Computed values

- ScSI (Pmmn), on the r2SCAN+rVV10 structure: G0W0 from r²SCAN, plus r²SCAN's shift by spin-orbit coupling calculated smallest direct band-gap energy Eg,dir 3.32 eV
- Cs2Hg6S7 (P42nm): HSEsol calculated smallest direct band-gap energy Eg,dir 1.41 eV; vs experiment: band gap = 1.63 eV (tetragonal)
- zinc-blende BP (F-43m), at the r2SCAN geometry: CAM-B3LYP calculated smallest direct band-gap energy Eg,dir 7.20 eV; vs experiment: BP (F-43m): smallest direct gap = 4.25 eV (film, photo- and electroreflectance)
- karrooite (MgTi2O5) (Cmcm): LAK calculated smallest direct band-gap energy Eg,dir 3.43 eV; vs experiment: band gap = 3.6 eV (298 K)
- CdMoTeO6 (P-42_1m), structure from r2SCAN with the rVV10 vdW correction: DD-RSH-CAM with spin-orbit coupling calculated smallest direct band-gap energy Eg,dir 5.32 eV; vs experiment: band gap = 3.59 eV (tetragonal)
- chalcopyrite CdGeP2 (I-42d): rev-vdW-DF2 calculated smallest direct band-gap energy Eg,dir 0.64 eV; vs experiment: band gap = 1.8 eV
- KV2O4(IO3)3 (Ima2), at the r2SCAN geometry: PBE0 calculated smallest direct band-gap energy Eg,dir 3.55 eV
- barium gallium selenide BaGa4Se7 (Pc): BEEF-vdW calculated smallest direct band-gap energy Eg,dir 1.47 eV; vs experiment: band gap = 2.64 eV
- δ-Er2S3 (P21/m), on the r2SCAN structure: PBE0 (remark: 4f levels left out) calculated smallest direct band-gap energy Eg,dir 3.00 eV; vs experiment: band gap = 2.58 eV (monoclinic, single crystal)
- cubic Ag3PO4: r²SCANh calculated smallest direct band-gap energy Eg,dir 1.60 eV
- Ag5IO6 (R-3c): HSEsol calculated smallest direct band-gap energy Eg,dir 1.20 eV; vs experiment: band gap = 1.4 eV (optical)
- ferroelectric LiTaO3 (R3c): HSE06 calculated smallest direct band-gap energy Eg,dir 5.45 eV; vs experiment: smallest direct gap = 4.9 eV (298 K)
- cadmium phosphide CdP4 (P2_1/c), at the r2SCAN geometry: HISS calculated smallest direct band-gap energy Eg,dir 1.45 eV; vs experiment: band gap = 0.91 eV
- Mg7Si4O14(OH)2 (C2): HSE06+D3 calculated smallest direct band-gap energy Eg,dir 6.65 eV
- RbPb2Br5 (I4/mcm), on the r2SCAN+rVV10 structure: QSGW with the vertex calculated smallest direct band-gap energy Eg,dir 5.53 eV; vs experiment: optical gap = 3.42 eV (polarized optical absorption edge)
- KAg2SbS3 (P-1), on the r2SCAN structure: G0W0 from HSE06 calculated smallest direct band-gap energy Eg,dir 3.08 eV